Simulation summary

We ran r2SCAN meta-GGA on tetragonal ordered Hf0.5Ti0.5Pt3 (space group P4/mmm, #123) and found that its Drude plasma frequency is 1.87 eV, its Fermi-surface rms average of vF is 3.64 ×10⁵ m/s, its product of electrical resistivity ρ and carrier mean free path λ is 63.5 ×10⁻¹⁶ Ω m², its lowest Drude plasma frequency is 1.86 eV, its largest intraband plasma frequency is 1.88 eV and its resistivity × MFP along the best axis is 62.2 ×10⁻¹⁶ Ω m².

When tetragonal ordered CdSe0.5S0.5 (space group P-4m2, #115) is calculated with HSE06 hybrid DFT, the calculated band gap is 1.76 eV.

When orthorhombic InHg2KS4 (space group I222, #23) is calculated with r²SCAN+rVV10, the effective mass of holes in the b direction is 1.1 mₑ, the c-axis hole effective mass is 2.5 mₑ and the hole mass along the a-axis is 3.9 mₑ.

When Hf3TcRu2 (space group P4/mmm) is calculated with r2SCAN meta-GGA, the Drude plasma frequency is 5.31 eV, the Fermi-surface rms average of vF is 7.65 ×10⁵ m/s, the product of electrical resistivity ρ and carrier mean free path λ is 14.0 ×10⁻¹⁶ Ω m², the lowest Drude plasma frequency is 4.96 eV, the largest intraband plasma frequency is 5.47 eV and the resistivity × MFP along the best axis is 12.8 ×10⁻¹⁶ Ω m².

When TiCuAu (space group I4mm) is calculated with r2SCAN meta-GGA, the mean interband ε″ (800–2500 nm) is 28.

When tetragonal LuBa2O4 (space group I4/mmm, #139) is calculated with r2SCAN meta-GGA, the zz component of the Ba electric-field-gradient tensor in its principal axis system is -6.63 ×10²¹ V/m², the EFG asymmetry (Ba) is 0.00, the magnitude of the Ba quadrupole coupling constant is 37.8 MHz, the frequency of the uppermost Ba NQR line is 18.9 MHz, the zz component of the Lu electric-field-gradient tensor in its principal axis system is 13.8 ×10²¹ V/m² and the EFG asymmetry (Lu) is 0.00.

We ran r2SCAN meta-GGA on RaEuHfSnO6 (space group F-43m) and found that its magnitude of the O quadrupole coupling constant is 3.06 MHz and its frequency of the uppermost O NQR line is 0.870 MHz.

We ran r2SCAN meta-GGA on tetragonal FeYLa2Sr (space group P4/mmm, #123) and found that its formation energy is 0.18 eV atom⁻¹.

We ran r2SCAN meta-GGA on CrCm2N4 (space group Pnma) and found that its convex hull distance ΔE_hull is 0.0 meV atom⁻¹, its energy of cohesion is 5.51 eV atom⁻¹, its ρ is 10.62 g/cm³, its net magnetic moment is 0.00 μB per formula unit and its formation energy with SOC is -1.180 eV atom⁻¹.

We ran r2SCAN meta-GGA on CoSi (space group C2/m) and found that its G is 121 GPa, its elastic modulus is 309 GPa, its ν is 0.28, its ρ is 6.82 g/cm³, its bulk modulus is 229 GPa and its AU is 0.32. When CoSi (P213) is measured, the density is 6.57 g/cm³ and the bulk modulus is 207 GPa.

We ran r²SCAN+rVV10 on Y6InGe2Se3 (space group C2/m) and found that its minimum Y–Se interatomic distance is 2.86 Å, its minimum Y–Ge interatomic distance is 2.88 Å and its minimum Y–In interatomic distance is 3.00 Å.

When triclinic AgMnSe2O8 (space group P-1, #2) is calculated with r2SCAN meta-GGA, the AFM–PM transition temperature TN is 7.5 K, the molecular-field ordering temperature is 21 K, the Curie–Weiss temperature is -17 K, the magnon bandwidth is 3.0 meV, the maximum magnon velocity v_max is 1.9 km s⁻¹ and the minimum spin-wave velocity is 0.19 km s⁻¹.

We ran r²SCAN+U on rhombohedral Cr3MnTl2F12 (space group R-3m, #166) and found that its magnetization is 0.20 T and its DOS spin polarization at EF is 100 %.

We ran r2SCAN meta-GGA on monoclinic HgAgLi3 (space group C2/c, #15) and found that its avg. Bader charge (Li) is 0.85 e, its avg. Bader charge (Ag) is -1.16 e and its avg. Bader charge (Hg) is -1.39 e.

When rhombohedral Rb2HCl (space group R-3m, #166) is calculated with r²SCAN+SOC, the r²SCAN energy gap with spin-orbit interaction is 3.92 eV.

When rhombohedral Ag3NaCs2F12 (space group R-3, #148) is calculated with r2SCAN meta-GGA, the volume is 17.5 A^3/atom.

We ran r²SCAN+rVV10 on triclinic C10H9N3O3 (space group P-1, #2) and found that its volume is 8.8 A^3/atom.

When cubic VAg3Te4 (space group P-43m, #215) is calculated with r²SCAN+rVV10 shifted to the HSE06 gap, the direct absorption coefficient at 589 nm is 29 per μm and the ideal PCE at 0.5 μm absorber thickness (direct transitions only) is 20.1 %.

When rhombohedral Sc8C3OSe4 (space group R-3m, #166) is calculated with r2SCAN meta-GGA, the real part of the dielectric function at 633 nm is 11 and the imaginary part of the relative permittivity at 633 nm is 5.1.

We ran r2SCAN meta-GGA on hexagonal Nb2MgC (space group P6_3/mmc, #194) and found that its average Bader volume of Mg is 7.8 Å^3, its average Bader volume of Nb is 22.4 Å^3 and its average Bader volume of C is 11.4 Å^3.

We ran r²SCAN+rVV10 on rhombohedral RhCa2B (space group R3m, #160) and found that its partial DOS of Ca 3d states at EF per eV and Ca atom is 0.43, its partial DOS of Rh 4d states at EF per eV and Rh atom is 0.34 and its partial DOS of B 2p states at EF per eV and B atom is 0.37.

We ran r2SCAN meta-GGA on tetragonal AlCoPt2 (space group I4/mmm, #139) and found that its mean interband ε″ (800–2500 nm) is 23.

When rhombohedral FeLa (space group R-3m, #166) is calculated with r²SCAN+rVV10, the imaginary dielectric function ε2 (interband only) at 0.5 eV is 85, the imaginary dielectric function ε2 (interband only) at 0.75 eV is 52, the imaginary dielectric function ε2 (interband only) at 1 eV is 42, the imaginary dielectric function ε2 (interband only) at 1.25 eV is 29, the imaginary dielectric function ε2 (interband only) at 1.5 eV is 25 and the imaginary dielectric function ε2 (interband only) at 2 eV is 21.

We ran r2SCAN meta-GGA on La2Mg6Ag (space group C2/m) and found that its G is 22.0 GPa, its elastic modulus is 55.8 GPa, its ν is 0.27, its ρ is 3.77 g/cm³, its bulk modulus is 40.6 GPa and its AU is 1.1.